Computed values

pyrite-type SnO2 [Pa-3] was studied in PBE, where its average volume per atom equals 11.5 A^3/atom. In the lab, SnO2 (P42/mnm) shows a volume of 11.91 Å³/atom (diffraction).
YGa2AlN4 [P-42m] was studied in PBEsol, where its average volume per atom equals 12.6 A^3/atom.
In2YAlN4 [Ama2] was studied in PBEsol (remark: doubtful: it relaxed to a cell whose proportions differ from the given one's by over 8%), where its ΔE_f equals -0.72 eV per atom.
Ga5PAs4 [R3m] (-1% isotropic strain within the (0001) plane) was studied in PBE, where its calculated band-gap energy equals 0.43 eV. Experimentally, GaP0.2As0.8 (alloy, F-43m) has a band gap of 1.67 eV (polycrystal, 1e+17 carriers per cm³, 300 K, direct, electroreflectance).
Within PBE, HgZnSSe [P3m1] (-4.5% biaxial strain in the (0001) plane, other dimensions held) is found to have a ΔE vs. the undeformed cell of 40.20 meV/atom and an average in-plane stress (σ_xx + σ_yy)/2 (tensile > 0) of -6.108 GPa.
In5PAs4 [I-4] was studied in PBEsol, where its lattice parameter along the a axis equals 9.556 angstrom, its unit cell dimension c equals 6.046 angstrom, its density ρ equals 5.442 g/cm3, its average nearest-neighbor distance equals 2.594 angstrom, its shortest center-to-vertex distance in the As coordination polyhedron equals 2.631 angstrom and its first-shell As bond distance (max.) equals 2.636 angstrom.
Within WC, fcc Pd is found to have a near-Fermi-level density of states (DOS, window half-width ≈ 0.2 eV) of 2.129 states/eV per atom and an average Fermi velocity of 2.971 10⁵ m/s.
PbInO3 [Pm-3m] was studied in PBE, where its average volume per atom equals 15.3 A^3/atom.
Within PBEsol, Mg3ZnO4 [P4/mmm] is found to have a transverse acoustic velocity v_T in polycrystalline form of 4.961 km s⁻¹ and a Debye temperature (elastic) of 773.8 K.
TiMo2TaSe8 [Pmm2] (lattice fixed to that of TiMo2TaS8) was studied in rVV10, where its near-Fermi-level density of states (DOS, window half-width ≈ 0.4 eV) equals 0.559 states/eV per atom.
TaNb3O8 [Pmmm] (-1% biaxial strain in the (010) plane) was studied in PBE, where its near-Fermi-level density of states (DOS, window half-width ≈ 0.4 eV) equals 0.444 states/eV per atom, its ΔE vs. the undeformed cell equals 4.558 meV/atom and its average in-plane stress (σ_xx + σ_yy)/2 (tensile > 0) equals -5.938 GPa.
Within LDA, Na2Zn3Te4 [P-43m] is found to have a density ρ of 4.936 g/cm3, an average nearest-neighbor distance of 2.723 angstrom, a lattice parameter along the a axis of 6.326 angstrom and a mean distance d_avg of the 4 nearest atoms from the Zn site of 2.730 angstrom.